{"compound": "MgRh2In", "space_group": "Fm-3m", "method": "N12", "volume [Å³ per atom]": 15.5}
{"compound": "Ag2Pt3", "space_group": "P-3m1, trigonal", "method": "MS0", "volume [Å³ per atom]": 15.4}
{"compound": "MgSeO", "space_group": "P213, cubic", "method": "PET-OMAD-S (machine-learned potential)", "volume [Å³ per atom]": 14.7}
{"compound": "MgGeAsP", "space_group": "I212121, orthorhombic", "method": "MACE-MPA-0 (machine-learned potential)", "volume [Å³ per atom]": 23.8}
{"compound": "Pt3NaB", "space_group": "P6/mmm, hexagonal", "method": "mBEEF", "volume [Å³ per atom]": 14.3, "experiment": "volume = 14.67 Å³/atom (diffraction)"}
{"compound": "Ta2V3Ni", "space_group": "R-3m", "method": "DFT (r2SCAN)", "volume [Å³ per atom]": 14.3}
{"compound": "In2Al3As5", "space_group": "Imm2, orthorhombic", "method": "r2SCAN+rVV10", "volume [Å³ per atom]": 24.7}
{"compound": "SnGe", "space_group": "R-3m, rhombohedral", "system": "external pressure of 2 GPa", "method": "DFT (LDA)", "volume [Å³ per atom]": 27.6}
{"compound": "HfMgAl2", "space_group": "P4/mmm", "method": "optB88-vdW", "volume [Å³ per atom]": 18.3}
{"compound": "InGeSb2", "space_group": "R-3m, rhombohedral", "method": "DFT (r2SCAN)", "volume [Å³ per atom]": 26.1}
{"compound": "Sc3In2Al2N7", "space_group": "R-3m", "system": "-1% biaxial strain in the (0001) plane", "method": "DFT (r2SCAN)", "volume [Å³ per atom]": 10.7}
{"compound": "Ca4La4IrRu", "space_group": "I4/mmm", "method": "PET-OMAD-S (machine-learned potential)", "volume [Å³ per atom]": 35.2}
{"compound": "BiPbPtO6", "space_group": "P312, trigonal", "method": "vdW-DF3-opt2", "volume [Å³ per atom]": 14.1}
{"compound": "CaRb2ClI3", "space_group": "Immm, orthorhombic", "method": "MACE-MPA-0 (machine-learned potential)", "volume [Å³ per atom]": 45.2}
{"compound": "HgCd2Mg2Se5", "space_group": "Imm2, orthorhombic", "method": "r2SCAN+SOC", "volume [Å³ per atom]": 27.8}
{"compound": "AgGeNO", "space_group": "Pmmn, orthorhombic", "method": "DFT (r2SCAN)", "volume [Å³ per atom]": 11.7}
{"compound": "SnGaAu2Sr", "space_group": "Imm2, orthorhombic", "method": "DFT (PBEsol)", "volume [Å³ per atom]": 22.5}
{"compound": "SnCdCu2SeTe3", "space_group": "Cm, monoclinic", "system": "[010] axis strained uniaxially by -3%", "method": "hybrid DFT (HSE06)", "volume [Å³ per atom]": 28.7}
{"compound": "calcium fluosilicate (CaSiF6)", "space_group": "Fm-3m, cubic", "method": "PET-MAD-S 1.6 (machine-learned potential)", "volume [Å³ per atom]": 15.3}
{"compound": "Cd5MgSe6", "space_group": "C222, orthorhombic", "method": "MACE-MPA-0 (machine-learned potential)", "volume [Å³ per atom]": 29.7}
{"compound": "15R-carborundum", "space_group": "R3m, rhombohedral", "system": "-0.8% isotropic strain within the (11-20) plane", "method": "hybrid DFT (HSE06)", "volume [Å³ per atom]": 10.1, "experiment": "unstrained SiC (P3m1): volume = 10.34 Å³/atom (diffraction)"}
{"compound": "MoOBr2I2", "space_group": "C2/m, monoclinic", "system": "+0.75% isotropic strain within the (001) plane", "method": "rVV10", "volume [Å³ per atom]": 28.5}
{"compound": "Te4As3PCl4", "space_group": "P3m1, trigonal", "method": "rVV10", "volume [Å³ per atom]": 27.0}
{"compound": "LiS", "space_group": "P-6m2", "method": "DFT (PBEsol)", "volume [Å³ per atom]": 16.4}
{"compound": "AlHfC2", "space_group": "P4/mmm, tetragonal", "system": "[001] axis strained uniaxially by -1.2%", "method": "vdW-DF-cx", "volume [Å³ per atom]": 11.3}
{"compound": "Ni2Ta", "space_group": "P6/mmm, hexagonal", "method": "DFT (LDA)", "volume [Å³ per atom]": 12.3, "experiment": "Ni2Ta (I4/mmm): volume = 13.11 Å³/atom (diffraction)"}
{"compound": "PbB2ZrS6", "space_group": "R-3, rhombohedral", "method": "SevenNet-l3i5 (machine-learned potential)", "volume [Å³ per atom]": 22.7}
{"compound": "LaAcCs2S4", "space_group": "P2/m, monoclinic", "method": "DFT (PBEsol)", "volume [Å³ per atom]": 32.7}
{"compound": "Pt3Pd2NiSb6", "space_group": "R-3, rhombohedral", "method": "DFT (PBEsol)", "volume [Å³ per atom]": 19.9}
{"compound": "MnP-type IrSi", "space_group": "Pnma", "method": "DFT (PBEsol)", "volume [Å³ per atom]": 14.0, "experiment": "volume = 13.99 Å³/atom (diffraction)"}
{"compound": "LiAlGe", "space_group": "F-43m", "method": "DFT (LDA)", "volume [Å³ per atom]": 17.0, "experiment": "volume = 17.81 Å³/atom (293 K, diffraction)"}
{"compound": "YGeBi", "space_group": "Cmcm", "method": "r2SCAN-L", "volume [Å³ per atom]": 25.6}